Computed values

## Zr3NbAl2C2 (P3m1)
MACE-MPA-0 (machine-learned potential) results
remark: without LO-TO splitting
top zone-centre optical mode: 495 cm⁻¹

## lead carbonate (Pmmn, #59)
rev-vdW-DF2 results
remark: doubtful
directional harmonic mean hole mass ⟨1/mh*⟩⁻¹: 2.746 m_e

## LiBa4TaNb2O12 (I4/mmm, #139), keeping the LiSr4TaNb2O12 lattice
HSE results
calculated Eg: 4.01 eV

## KMgBi (P4/nmm)
PET-OMAD-S+D3(BJ) (machine-learned potential) results
lowest optical phonon frequency at Γ (imaginary shown as negative): 53.52 cm⁻¹

## GaAl3N2P2 (P3m1, #156)
LDA results
calculated Eg: 0.00 eV

## RhSbS (Pmn21)
HSE results
calculated minimum vertical band gap: 1.519 eV

## VAgCd2 (P4/mmm, #123)
LAK results
density of states within about 0.4 eV of the Fermi energy: 0.462 states/eV per atom
largest local spin magnetic moment μ_spin: 2.873 Bohr magnetons

## ordered Cd0.625Hg0.375S (P3m1, #156), ε_biax = -1.6% in the (11-20) plane
GGA-PBEsol results
calculated minimum vertical band gap: 0.228 eV

## lead borophosphate (P3_221, #154)
LC-ωPBE results
strong-absorption onset (α = 10 μm⁻¹): 11.59 eV
589 nm reflectivity: 5.271 %
refractive index at a wavelength of 589 nm: 1.596
optical extinction coefficient at a wavelength of 589 nm: 0.000
refractive index at a wavelength of 193 nm: 1.670
optical extinction coefficient at a wavelength of 193 nm: 0.000

## EuPd2Si2 (P4/nmm, #129)
PBEsol+U results
V/N: 17.7 A^3/atom

## RuSi2 (Fm-3m, #225)
SevenNet-0 (machine-learned potential) results
V/N: 15.3 A^3/atom

## CoTaMo4 (Cmmm, #65)
EAM (force field) results
GH: 96.20 GPa
polycrystalline Young's modulus (Hill): 251.0 GPa
νH: 0.304
vL (polycrystal): 5.530 km/s
speed of sound (shear waves, polycrystal): 2.933 km/s
ΘD (elastic): 392.0 K

## tin(II) oxalate (C2/c, #15), ε_biax = -1.5% in the (001) plane
r²SCAN+rVV10 results
lattice constant a: 10.10 Å
unit-cell parameter b: 5.311 Å
c-axis length: 8.083 Å
mass density: 3.796 g cm⁻³
mean nearest-neighbour (NN) spacing: 1.399 Å
shortest bond length from Sn to its first coordination sphere: 2.249 Å
experimental value: SnC2O4 (C2/c): a = 10.35, b = 5.49, c = 8.21 Å (powder X-ray diffraction, on the paper's own axes)

## RhGe (Pnma)
optB86b-vdW results
density of states within about 0.2 eV of the Fermi energy: 0.485 states/eV per atom

## HfV2SnS8 (P2/m, #10), nonmagnetic calculation
r²SCAN+D3(BJ) results
lattice constant a: 6.095 Å
unit-cell parameter b: 3.432 Å
c-axis length: 11.45 Å
mass density: 4.546 g cm⁻³
mean nearest-neighbour (NN) spacing: 2.406 Å

## Mn3FePt4 (P4/mmm, #123)
optB88-vdW results
remark: not the ground state; doubtful: it includes the strain energy of another functional's geometry
E_form: -0.29 eV per atom

## ZrGe (Pnma), -2.25% biaxial strain in the (001) plane
CHGNet 0.3.0 (machine-learned potential) results
V/N: 18.7 A^3/atom

## naphthalene (P2_1/c, #14), 0.5 GPa
LDA results
me*: 3.42 m_e

## Cr2FeN (P6_3/mmc, #194)
r²SCAN results
remark: doubtful: a missing or small moment may come from starting with too little spin, or none
E_form: 0.16 eV per atom

## CaZnSeTe (R3m, #160)
AM05 results
remark: without LO-TO splitting
top zone-centre optical mode: 246 cm⁻¹

## Ta3Pd (Cmmm, #65), 4 GPa
r²SCAN results
density of states within about 0.2 eV of the Fermi energy: 0.906 states/eV per atom
avg. Fermi velocity vF: 4.193 10⁵ m/s

## MgCdZn4S6 (Cm, #8)
HSE results
E_form: -1.01 eV per atom

## CsZnCdBO3Cl2 (R3, #146), 1 GPa
HSE results
calculated Eg: 4.85 eV

## Pt2In3 (P-3m1, #164), -4.5% strain applied along the [0001] axis
WC results
density of states within about 0.2 eV of the Fermi energy: 0.240 states/eV per atom